{"formula": "Y₂La₃Si₅", "sg": "Pnma", "xc": "r²SCAN", "remark": "the magnetic order is undecided", "largest atomic moment [μB]": 0.14, "magnetisation [T]": 0.05, "size of the spin polarisation at Fermi level [%]": 11}
{"formula": "Pd₃CoGe₂(10-10) surface", "sg": "P-62m", "xc": "r²SCAN", "work function [eV]": 4.68}
{"formula": "β-AuSe", "sg": "C2/m", "case": "no spin", "experimental value": "AuSe (C2/m): volume 23.02 Å³/atom (diffraction)", "xc": "r2SCAN+rVV10", "volume [Å³/atom]": 23.4}
{"formula": "VBSeS₃", "sg": "C2/m", "xc": "r2SCAN+rVV10", "remark": "the magnetic order is undecided", "lead of parallel spins over the best other order [meV per magnetic atom]": 0.0}
{"formula": "Ti₃SrO₄", "sg": "C2/m", "xc": "r2SCAN+U", "magnetic moment [μB/atom]": 0.00}
{"formula": "HgPbO₃", "sg": "R-3", "xc": "r²SCAN", "bulk modulus [GPa]": 110}
{"formula": "TbFeO₃ (terbium orthoferrite)", "sg": "R3c", "experimental value": "TbFeO3 (Pnma): ordered moment 8.6 μB (for Tb, 1.5 K); TbFeO3 (orthorhombically distorted perovskite, Pnma): saturation magnetisation 0.0137 T", "xc": "r²SCAN", "remark": "4f moments left out", "largest atomic moment [μB]": 3.76, "magnetisation [T]": 0.00, "lead of parallel spins over the best other order [meV per magnetic atom]": -291}
{"formula": "TiO2-II", "sg": "Pbcn", "case": "no spin", "experimental value": "TiO2 (TiO2 II (α-PbO2 type), Pbcn): density 4.329 g/cm³; TiO2 (phase not stated): cohesive energy 1913 kJ/mol (atomisation enthalpy at 298 K)", "xc": "r²SCAN", "density [g/cm³]": 4.33, "cohesive energy [eV/atom]": 6.77}
{"formula": "V₂AgO₅", "sg": "P-1", "xc": "r2SCAN+U", "calculated band gap [eV]": 1.01}
{"formula": "Be₂CON₂", "sg": "P6₃/mmc", "xc": "r2SCAN+rVV10", "formation energy [eV/atom]": -1.35}
{"formula": "InTiWN2", "sg": "P-3m1", "case": "no spin", "xc": "r²SCAN", "volume [Å³/atom]": 12.9}
{"formula": "Ga₂Mn₆Ge", "sg": "C2/m", "xc": "r²SCAN", "shear modulus [GPa]": 58, "Young's modulus [GPa]": 141}
{"formula": "Ni₄Co₃MnB₄", "sg": "P-3m1", "xc": "r²SCAN", "density [g/cm³]": 7.56, "energy above competing phases [meV/atom]": 287, "cohesive energy [eV/atom]": 5.07, "states at Fermi level [per eV per atom]": 0.52}
{"formula": "Ti₂ZrO₅", "sg": "P2₁/c", "xc": "r2SCAN+U", "largest atomic moment [μB]": 0.63, "magnetisation [T]": 0.00, "lead of parallel spins over the best other order [meV per magnetic atom]": -20}
{"formula": "Na15Nd12Bi7O36", "sg": "P1", "xc": "HSE06", "remark": "4f levels left out", "calculated least direct gap [eV]": 2.79, "calculated band gap with spin-orbit coupling [eV]": 2.43}
{"formula": "Nb2PdSn2", "sg": "C2/m", "xc": "PBEsol", "density [g/cm³]": 9.10, "states at Fermi level [per eV per atom]": 0.60}
{"formula": "TaSiAs", "sg": "P4/nmm", "xc": "r²SCAN", "bulk modulus [GPa]": 169}
{"formula": "WSnHfSe₆", "sg": "P2", "xc": "r2SCAN+rVV10", "formation energy [eV/atom]": -0.80}
{"formula": "Fe2AlO4 spinel", "sg": "Fd-3m", "xc": "r2SCAN+U", "formation energy [eV/atom]": -2.19}
{"formula": "BiInHfSe", "sg": "C2/c", "xc": "r2SCAN+rVV10", "magnetic moment [μB/atom]": 0.00}
{"formula": "Y₂Ca₃Sb₄", "sg": "P-1", "xc": "r²SCAN", "formation energy [eV/atom]": -1.29}
{"formula": "ZrRhCoTe₆", "sg": "Pm", "xc": "r2SCAN+rVV10", "magnetic moment [μB/atom]": 0.00}
{"formula": "CrTiAs(10-11) surface", "sg": "P-62m", "xc": "r²SCAN", "surface energy [J/m2]": 1.57}
{"formula": "Ni₉CoY₂", "sg": "Cmmm", "xc": "r²SCAN", "calculated band gap [eV]": 0.00}